{"formula": "B2 CoAl", "sg": "Pm-3m", "case": "+2.25% uniaxial strain along [110], other dimensions held", "xc": "r2SCAN", "calculated energy gap [eV]": 0.00, "experiment": "unstrained CoAl (Pm-3m): band gap 0 eV (metallic, no gap)"}
{"formula": "AlBAs2", "sg": "P-4m2", "case": "at 6 GPa", "xc": "HSE06@PBE", "calculated energy gap [eV]": 1.17}
{"formula": "lonsdaleite silicon", "xc": "PBEsol", "calculated energy gap [eV]": 0.29, "experiment": "band gap 1.2 eV (4-layer polytype, optical transmission)"}
{"formula": "tetragonal ordered Mg₀.₅Hg₀.₅S", "sg": "P4̄m2, #115", "case": "ε_biax = -2% in the (001) plane", "xc": "HSE06@PBE", "calculated energy gap [eV]": 2.13}
{"formula": "trigonal YAlN₂", "sg": "P3m1, #156", "case": "ε_biax = -2% in the (0001) plane", "xc": "rSCAN", "calculated energy gap [eV]": 2.23}
{"formula": "cubic rhenium trioxide", "case": "ε_biax = -2% in the (111) plane", "xc": "PBEsol", "calculated energy gap [eV]": 0.00, "experiment": "unstrained ReO3 (Pm-3m): band gap 0 eV (metallic, no gap)"}
{"formula": "hexagonal YSeH", "sg": "P6̄m2, #187", "xc": "PBE0@PBE", "calculated energy gap [eV]": 2.90}
{"formula": "tetragonal CaPbSe₂", "sg": "P4/mmm, #123", "xc": "vdW-DF-C09", "calculated energy gap [eV]": 0.75}
{"formula": "orthorhombic NbMo₃", "sg": "Cmmm, #65", "xc": "PBEsol", "calculated energy gap [eV]": 0.00}
{"formula": "cubic ordered K₂Te₀.₇₅Se₀.₂₅", "sg": "Pm3̄m, #221", "xc": "PBE0@PBE", "calculated energy gap [eV]": 3.56}
{"formula": "tetragonal titanium diantimonide", "sg": "I4/mcm, #140", "xc": "PW91", "calculated energy gap [eV]": 0.00}
{"formula": "α-Zr", "sg": "P63/mmc", "case": "-1.2% uniaxial strain along [11-20]", "xc": "PBE", "calculated energy gap [eV]": 0.00, "experiment": "unstrained Zr (P63/mmc): band gap 0 eV (a metal, no gap)"}
{"formula": "hexagonal ordered Ge₀.₅Si₀.₅C", "sg": "P6̄m2, #187", "case": "+2.25% [112̄0]/[0001] shear strain", "xc": "PBE+D3(BJ)", "calculated energy gap [eV]": 1.32}
{"formula": "trigonal LiTiSe₂", "sg": "P3̄m1, #164", "case": "at the lattice parameters of LiTiS₂", "xc": "r2SCAN", "calculated energy gap [eV]": 0.00}
{"formula": "titanium nitride", "case": "P = 10 GPa", "xc": "PBEsol", "calculated energy gap [eV]": 0.00, "experiment": "TiN (rock-salt (B1), Fm-3m) at ambient pressure: band gap 0 eV (a metal, no gap)"}
{"formula": "trigonal CaCd₂As₂", "sg": "P3̄m1, #164", "case": "at the lattice parameters of CaCd₂P₂", "xc": "PBE0@PBE", "calculated energy gap [eV]": 1.89}